Simulation summary

- tetragonal ordered AlP0.5As0.5 (space group P-4m2, no. 115): LDA cell volume per atom 21 Å³ per atom
- tetragonal hafnium silicate (space group I4_1md, no. 109): PBEsol ΔE_f -3.1 eV/atom; vs experimental value: HfSiO4 (I41/amd): formation enthalpy = -2050 kJ/mol, or -3.542 eV/atom (powder, 298 K, drop solution calorimetry)
- Rb2WO4 (space group Fd-3m): PBE electron band mass 0.66 m₀
- trigonal VPt2Se4Te2 (space group P-3m1, no. 164), at 4 GPa: PBE+D3(BJ) ΔV/V -5.288 %
- orthorhombic HfNiSi2 (space group Pmm2, no. 25): PBEsol ΔE_f -0.5 eV/atom
- tetragonal Mn2FeNi (space group P4/mmm, no. 123): r2SCAN magnetization M 2.4 μB/atom
- monoclinic Lu2Mn3Sb3O14 (space group C2/m, no. 12): PBE+U magnetization M 0.6 μB/atom
- rosiaite (lead metaantimonate), at 4.5 GPa: PBE ΔV/V -4.743 %
- hexagonal tungsten disulfide (space group P6_3/mmc, no. 194), biaxially strained by +3.6% in the (0001) plane, cell otherwise fixed: MS2 m_h* (harmonic average over directions) 0.549 m₀; vs experimental value: WS2 (single-layer 2H, P63/mmc): hole mass = 0.45 m_e (monolayer, doped, 85 K, ARPES)
- WMoS4 (space group P-6m2), -3% biaxial strain in the (0001) plane: LDA calculated smallest valence-to-conduction band gap at the same k-point 1.994 eV; vs experimental value: unstrained Mo0.5W0.5S2 (alloy, P63/mmc): smallest direct gap = 1.86 eV (300 K, A exciton transition energy, exciton binding not added)
- monoclinic Ta3V (space group P2/m, no. 10): PBEsol a-axis lattice constant 2.803 angstrom, lattice parameter b 4.520 angstrom, cell length c 5.329 angstrom, ρ 14.84 g/cc, avg. NN distance r_NN 2.755 angstrom, cell angle beta (conventional cell) 100.1 degrees
- B2 MgAg (space group Pm-3m): PBEsol a-axis lattice constant 3.283 angstrom, ρ 6.203 g/cc, avg. NN distance r_NN 2.843 angstrom, shortest Ag nearest-neighbour distance 2.843 angstrom, maximum distance from Ag to its first-shell neighbors 2.843 angstrom; vs experimental value: a = 3.313 Å (295 K), density = 6.111 g/cm³ (beta', single crystal, 77 K)
- antifluorite rubidium oxide (space group Fm-3m, no. 225): LAK lowest zone-center optical phonon frequency (negative if imaginary) 108.2 cm⁻¹
- AuScO2 (space group P4/mmm): rVV10 DOS within ~0.2 eV of E_F 0.610 states/eV per atom, average v_F 2.470 10⁵ m/s
- orthorhombic Bi2MoO6 (space group Cmce, no. 64): rev-vdW-DF2 calculated band gap E_g 0.2 eV; vs experimental value: Bi2MoO6 (Pca21): optical gap = 2.77 eV (indirect-gap Tauc analysis, UV-Vis DRS Tauc plot)
- rhombohedral Ga5AlP2As4 (space group R3, no. 146): MACE-MPA-0 (machine-learned potential) cell volume per atom 23 Å³ per atom